B2BrI5 (Pm), at 6 GPa | PBEsol+D3(BJ) | atomic volume 25.5 Å^3/atom
Ag2InScSe3S (P1) | r²SCAN | atomic volume 26.9 Å^3/atom
Zr2VAlN2 (Imm2) | PET-OMat-S (machine-learned potential) | atomic volume 14.0 Å^3/atom
Ba2SrMoO6 (No. 225) | GGA-PBEsol | atomic volume 15.6 Å^3/atom
InBiO4 (No. 65), under biaxial strain of +0.75% in the (001) plane | r2SCAN+D3(BJ) | atomic volume 13.4 Å^3/atom
MgTiCu2 (No. 123) | GGA-PBEsol | atomic volume 14.6 Å^3/atom
PtCu2 (No. 12) | r2SCAN+rVV10 | atomic volume 12.7 Å^3/atom
Zr3N2 (No. 166) | r²SCAN | atomic volume 14.6 Å^3/atom
scheelite-type lutetium orthovanadate (No. 88), under biaxial strain of -0.5% in the (110) plane | GGA-PBEsol | atomic volume 11.1 Å^3/atom [observed: unstrained LuVO4 (I41/amd): volume = 12.80 Å³/atom (298 K, diffraction)]
Hg2TeSe (P-4m2) | HSE | atomic volume 32.5 Å^3/atom
Ba2SrRuS6 (No. 148) | GGA-PBEsol (remark: not the ground state) | atomic volume 24.9 Å^3/atom
PdPtAuCu2 (No. 8), pressurized to 10 GPa | vdW-DF3-opt1 | atomic volume 13.5 Å^3/atom
VInO2 (No. 166) | HISS | atomic volume 12.8 Å^3/atom
Ba3Ga2O6 (No. 139) | r²SCAN | atomic volume 15.4 Å^3/atom
Ag2ZnGeS3Se (Cm) | PET-OMat-S+D3(BJ) (machine-learned potential) | atomic volume 21.9 Å^3/atom
Hf2SnSTe3Se2 (No. 1) | rVV10 | atomic volume 30.2 Å^3/atom